First-principles data

| crystal | space group | measured | functional | a-axis lattice thermal conductivity at 300 K (r2SCAN, phonon BTE) [W/m·K] | κ$_{L}$ along b at 300 K (r2SCAN, phonon BTE) [W/m·K] | lattice contribution to the c-axis thermal conductivity at 300 K from Boltzmann transport theory at the r2SCAN level [W/m·K] | Λ at κ$_{cum}$/κ$_{L}$ = 0.5 (r2SCAN phonon BTE, 300 K) [nm] | lattice contribution to the thermal conductivity at 300 K (directional average, single isotope per element, r2SCAN + BTE) [W/m·K] | r2SCAN BTE 4ph share of heat-carrying phonon scattering at T = 300 K [%] |
|---|---|---|---|---|---|---|---|---|---|
| Mg2PbGeP4 | I-4 | - | r2SCAN meta-GGA | 12.50 | 12.50 | 12.35 | 256.0 | 12.68 | 7.0 |
| chalcopyrite-type zinc silicon phosphide | - | - | r2SCAN meta-GGA | 27.64 | 27.64 | 28.00 | 517.6 | 28.73 | 5.7 |
| trirutile zinc antimonate | - | - | r2SCAN meta-GGA | 18.99 | 18.99 | 19.87 | 69.2 | 19.80 | 5.9 |
| orthorhombic LiSi$_{2}$N$_{3}$ | #36 | - | r2SCAN meta-GGA | 50.34 | 70.14 | 66.58 | 138.2 | 65.44 | 7.0 |
| orthorhombic magnesium silicon nitride | #33 | thermal conductivity 21.9 W/(m K) (ceramic), thermal conductivity 23 W/(m K) (polycrystal, 300 K) | r2SCAN+rVV10 | 54.43 | 62.61 | 61.73 | 221.0 | 62.46 | 2.1 |
| monoclinic AgCd$_{2}$GaSe$_{2}$S$_{2}$ | #8 | - | r2SCAN+rVV10 | 0.78 | 1.19 | 0.91 | 9.6 | 0.97 | 32.0 |
| tetragonal zinc beryllium oxide (ZnBeO$_{2}$) | #122 | - | r2SCAN meta-GGA | 28.22 | 28.22 | 23.48 | 155.8 | 28.20 | 4.2 |
| rhombohedral Sr6BiAl(BO3)6 | R-3 | - | r2SCAN meta-GGA | 1.55 | 1.55 | 1.82 | 21.5 | 1.65 | 8.7 |